Simulation summary

When GaAlPN [P3m1, No. 156] is calculated with DFT (PBEsol), the mean atomic volume is 15.4 Å³ per atom.
We ran PET-MAD-S 1.6 (machine-learned potential) on CaHfV2O8 [I-4m2, No. 119] and found that its mean atomic volume is 12.5 Å³ per atom.
We ran HSE06 hybrid DFT on Ba2LuZrO6 [C2/m, No. 12] and found that its ΔHf is -3.04 eV per atom.
We ran r²SCAN+D3(BJ)-ATM on Sc3Al3PNO6 [Cm, No. 8] and found that its CBM effective mass is 0.89 m0.
We ran PET-OMat-S (machine-learned potential) on ordered AgIn0.5Ga0.5Te2 [I-42m, No. 121] (remark: without LO-TO splitting) and found that its highest phonon wavenumber at q = 0 (without LO–TO splitting) is 192 cm⁻¹.
When ordered Sc0.5Al0.5N [P3m1, No. 156] (under an applied pressure of 7.5 GPa) is calculated with r2SCAN meta-GGA, the mean atomic volume is 11.9 Å³ per atom.
We ran r2SCAN meta-GGA on Ba2CaSe3 [P-3m1, No. 164] (remark: without LO-TO splitting) and found that its highest phonon wavenumber at q = 0 (without LO–TO splitting) is 215 cm⁻¹.
We ran DFT (PBEsol) on ordered AlP0.4As0.2Sb0.4 [R3m, No. 160] (remark: doubtful) and found that its static relative permittivity is 12.2.
When Cs2YLuS4 [P-3m1, No. 164] is calculated with DFT-LDA, the directionally averaged hole effective mass (harmonic mean) is 0.643 m0.
We ran rVV10 on BeMgSn2As4 [I-42m, No. 121] (remark: without LO-TO splitting) and found that its highest phonon wavenumber at q = 0 (without LO–TO splitting) is 465 cm⁻¹.
We ran optPBE-vdW on SrCu2Se2 [I4/mmm, No. 139] and found that its directionally averaged hole effective mass (harmonic mean) is 1.173 m0.
We ran HISS on Mo5RuPtAl [Pmm2, No. 25] and found that its calculated band gap is 0.00 eV.
We ran Tersoff (force field) on Ge5Si3 [Cm] (-2% biaxial strain in the (010) plane) and found that its lowest optical phonon frequency at Γ (imaginary shown as negative) is 117.8 cm⁻¹.
We ran r2SCAN meta-GGA on Ag2CuSbS4 [I-4, No. 82] and found that its calculated direct band gap is 0.185 eV.
We ran HISS on ordered PbS0.25Se0.5Te0.25 [Cmmm, No. 65] (remark: doubtful) and found that its CBM effective mass is 0.15 m0.
Experimentally, MgZn2O3 (alloy, P63mc) has a band gap of 3.99 eV (film, optical transmission). When MgZn2O3 [I4/mmm] (at 6 GPa) is calculated with HSE06 hybrid DFT, the calculated band gap is 3.57 eV.
When TiNbMo4 [P-3m1, No. 164] is calculated with RPA@r²SCAN, the ΔHf is -0.09 eV per atom.
We ran SevenNet-l3i5 (machine-learned potential) on Ca3Al2GaSi2NbO14 [C2, No. 5] and found that its ΔHf is -2.86 eV per atom.
We ran r2SCAN meta-GGA on Y10PN [P2/m, No. 10] and found that its lowest optical phonon frequency at Γ (imaginary shown as negative) is 31.20 cm⁻¹.
We ran PET-OMAD-S (machine-learned potential) on Zr2VB4 [Immm] (-2.4% biaxial strain in the (001) plane) and found that its E_strain is 14.34 meV atom⁻¹ and its average in-plane stress (σxx + σyy)/2 (tensile > 0) is -8.901 GPa.
In the lab, ZnS (P63mc) shows a band gap of 3.85 eV (4H). We ran optPBE-vdW on 4H-zinc monosulfide [P6_3mc, No. 186] and found that its calculated band gap is 1.99 eV.
When CsKLi2ZrSe4 [P2, No. 3] (-3% axial strain in the [100] direction) is calculated with DFT (PBEsol) (remark: without LO-TO splitting), the highest phonon wavenumber at q = 0 (without LO–TO splitting) is 439 cm⁻¹.
We ran PET-OMat-S (machine-learned potential) on BaIrRhP2 [I-4m2] and found that its G_VRH is 43.26 GPa, its aggregate Young's modulus Y (VRH) is 111.3 GPa, its c11 is 183.3 GPa, its c12 is 70.90 GPa, its c13 is 50.60 GPa and its c33 is 106.1 GPa.
We ran DFT (PBEsol) on ordered Cd0.6Hg0.4Se [I-4m2, No. 119] (+1% axial strain in the [100] direction) (remark: without LO-TO splitting) and found that its highest phonon wavenumber at q = 0 (without LO–TO splitting) is 186 cm⁻¹.
We ran SevenNet-0 (machine-learned potential) on PdPtAgAl [I4/mmm, No. 139] (in the unit cell of PdPtAgGa) and found that its lowest optical phonon frequency at Γ (imaginary shown as negative) is 76.48 cm⁻¹.
When ordered NaIn0.5Ga0.5S2 [I-42m, No. 121] is calculated with HSE06 hybrid DFT (remark: without LO-TO splitting), the highest phonon wavenumber at q = 0 (without LO–TO splitting) is 344 cm⁻¹.
We ran r2SCAN meta-GGA on YRhPO [P4/nmm, No. 129] and found that its calculated band gap is 0.00 eV.
We ran rVV10 on CaAl2S4 [R-3m] (+3% shear strain between [1-100] and [0001]) and found that its E_strain is 0.922 meV atom⁻¹ and its shearing stress (τ) is 0.447 GPa.
We ran r²SCAN+D3(BJ)-ATM on Rb2SeCl4IBr [I4mm, No. 107] (+2.4% equibiaxial strain in (110)) and found that its calculated band gap is 2.02 eV.
When KAsTe2 [R3m] is calculated with evGW@r²SCAN, the calculated band gap is 1.45 eV.
When WPt2Cu [P4/mmm, No. 123] is calculated with SevenNet-l3i5 (machine-learned potential) (remark: doubtful: it relaxed to a cell whose proportions differ from the given one's by over 8%), the lowest optical phonon frequency at Γ (imaginary shown as negative) is 88.18 cm⁻¹.
When Au2CrO2 [P-3m1, No. 164] (+1% (0001) biaxial strain, out-of-plane dimension fixed) is calculated with HSE06 hybrid DFT, the spin polarization P close to the Fermi level is 75.25 %, the largest local spin magnetic moment μ_spin is 2.603 μ_B, the E_strain is 2.652 meV atom⁻¹ and the average in-plane stress (σxx + σyy)/2 (tensile > 0) is 3.304 GPa.